First-principles data

Q: What does revPBE give for Gd5Si3 (P63/mcm)?
A: The enthalpy of formation is -0.7 eV atom⁻¹.

Q: What does B3LYP give for Cr5B3 (I4/mcm)?
A: The local spin moment on Cr is 1.61 μB.

Q: What does rev-vdW-DF2 give for L12 Rh3Ti?
A: The lattice parameter a is 3.825 Å.
Experimentally, it has a = 3.845 Å (annealed at 600 to 900 C).

Q: What does r2SCAN+rVV10 give for Fe3Y (R-3m)?
A: The energy of cohesion is 4.76 eV atom⁻¹.

Task: estimate the rev-vdW-DF2 result for AlB2-type holmium diboride.
Answer: enthalpy of formation -0.7 eV atom⁻¹

Q: What does r2SCAN+D4 give for zinc-blende ZnSe (F-43m) (remark: without LO-TO splitting)?
A: The highest optical phonon frequency at Γ is 208 cm⁻¹.
Experimentally, it has a highest zone-centre phonon of 205 cm⁻¹ (zinc blende, powder, 300 K, Raman scattering).

Q: What does r2SCAN+D4 give for pyrite-type platinum diarsenide?
A: The compression modulus is 158 GPa.
In the lab, it shows a bulk modulus of 224 GPa (cubic pyrite, powder, synchrotron X-ray diffraction in diamond anvil cell).

Q: What does BEEF-vdW give for portlandite (hydrated lime)?
A: The compression modulus is 24 GPa.
Experimentally, it has a bulk modulus of 31.6 GPa (single crystal, Brillouin scattering).

Q: What does rev-vdW-DF2 give for cubic strontium germanate?
A: The computed bandgap energy is 0.0 eV.
As measured, SrGeO3 (Pm-3m) has a band gap of 2.7 eV (cubic perovskite).

Task: estimate the LDA result for C40 chromium disilicide.
Answer: lattice parameter a 4.335 Å and cell length c 6.270 Å
As measured, CrSi2 (P6222) has a = 4.422 Å.

Task: estimate the vdW-DF2 result for c-boron nitride.
Answer: elastic stiffness constant C33 759 GPa, elastic stiffness constant C44 408 GPa and elastic stiffness constant C66 408 GPa
Measurements on BN (F-43m) find a C44 of 480 GPa (cubic).

Q: What does r2SCAN give for ErFeO3 (Pnma) (remark: 4f moments left out)?
A: The local spin moment on Fe is 3.80 μB.
Measurements on it find an ordered moment of 4.62 μB (for Fe, 43 K, neutron powder diffraction).

Q: What does r2SCAN-L give for δ-CsPbI3 (Pnma)?
A: The volume per atom is 46 A^3/atom.
When CsPbI3 (Pnma) is measured, the volume is 44.51 Å³/atom (295 K, diffraction).

Task: estimate the B3LYP result for TlCl (thallous chloride) (Pm-3m).
Answer: highest vibrational frequency at Γ including longitudinal-transverse optical splitting 145 cm⁻¹ and longitudinal-optical (LO) phonon frequency at the Brillouin zone center 145 cm⁻¹
In the lab, it shows a zone-centre LO phonon of 158 cm⁻¹ (infrared reflectivity oscillator fit).

Q: What does vdW-DF3-opt2 give for Cs2HfF6 (P-3m1) (remark: without LO-TO splitting)?
A: The highest optical phonon frequency at Γ is 577 cm⁻¹.

Q: What does r2SCAN+D3 give for GdB6 (gadolinium hexaboride) (Pm-3m)?
A: The elastic stiffness constant C33 is 500 GPa, the elastic stiffness constant C44 is 56.6 GPa and the elastic stiffness constant C66 is 56.6 GPa.
Experimentally, it has a C44 of 42 GPa (single crystal, 200 K, ultrasonic).

Task: estimate the HSEsol result for A15 AuZr3.
Answer: volume per atom 20 A^3/atom
Experiment gives it a volume of 20.64 Å³/atom (diffraction).

Task: estimate the HSE06 result for chalcopyrite ZGP (I-42d).
Answer: lattice parameter a 5.475 Å and cell length c 10.736 Å
Measurements on ZnGeP2 (I-42d) find a = 5.465, c = 10.771 Å (chalcopyrite).

Task: estimate the rev-vdW-DF2 result for CrSc3O6 (R-3).
Answer: volume per atom 11 A^3/atom

Task: estimate the HSE06 with spin-orbit coupling result for In2Na2GeS6 (Cc) (on the r2SCAN+rVV10 structure).
Answer: computed bandgap energy 3.4 eV
When In2Na2GeS6 (Cc) is measured, the band gap is 3.17 eV (powder, 298 K, UV-vis diffuse reflectance).

Task: estimate the SCAN result for wurtzite-derived Zn2PN3.
Answer: volume per atom 10 A^3/atom

Q: What does HSE06 with spin-orbit coupling give for AgAsSe2 (R-3m) (on the r2SCAN structure)?
A: The computed bandgap energy is 0.4 eV.
In the lab, AgAsSe2 (rocksalt (B1), Fm-3m) shows a band gap of 0.9 eV.

Task: estimate the MS2 result for Mn5Si3O12 garnet.
Answer: enthalpy of formation -2.2 eV atom⁻¹

Q: What does revPBE+D3 give for Eu2O2(SO4) (europium oxysulfate) (C2/c)?
A: The enthalpy of formation is -2.4 eV atom⁻¹.

Task: estimate the LDA result for beta-potassium chromate(VI).
Answer: highest vibrational frequency at Γ including longitudinal-transverse optical splitting 996 cm⁻¹

Task: estimate the PET-OMAD, Reuss's bound at 300 K, on a structure that the potential relaxed and DFT didn't result for rock-salt NaF (Fm-3m).
Answer: compression modulus 41 GPa
As measured, NaF (Fm-3m) has a bulk modulus of 48.5 GPa.

Q: What does PBE+D3 give for Aurivillius-phase strontium bismuth niobate (Cmc21)?
A: The lattice parameter a is 24.898 Å, the lattice constant b is 5.569 Å and the cell length c is 5.581 Å.
When it is measured, a = 25, b = 5.506, c = 5.506 Å (diffraction, on the paper's own axes).

Task: estimate the B3LYP result for tetragonal Pb2CsBr5 (I4/mcm) (on the r2SCAN+rVV10 structure).
Answer: computed bandgap energy 4.2 eV
In experiments on it, the optical gap is 3.4 eV (tetragonal layered, single crystal, UV-vis absorption).

Q: What does revTPSS give for CaV2O6 (calcium metavanadate) (C2/m) (remark: it relaxed far from the starting structure)?
A: The computed smallest direct gap is 2.98 eV.

Q: What does DD-RSH-CAM with spin-orbit coupling give for LaVO4 (P21/c) (on the r2SCAN structure)?
A: The computed smallest direct gap is 6.80 eV.

Q: What does BLYP give for face-centered cubic strontium?
A: The volume per atom is 56 A^3/atom.
In experiments on Sr (Fm-3m), the volume is 56.32 Å³/atom (diffraction).

Q: What does vdW-DF2 give for ZnO (zinc(II) oxide) (remark: without LO-TO splitting)?
A: The highest optical phonon frequency at Γ is 490 cm⁻¹.
Experimentally, ZnO (P63mc) has a highest zone-centre phonon of 551.7 cm⁻¹ (single crystal, 10 K, inelastic neutron scattering).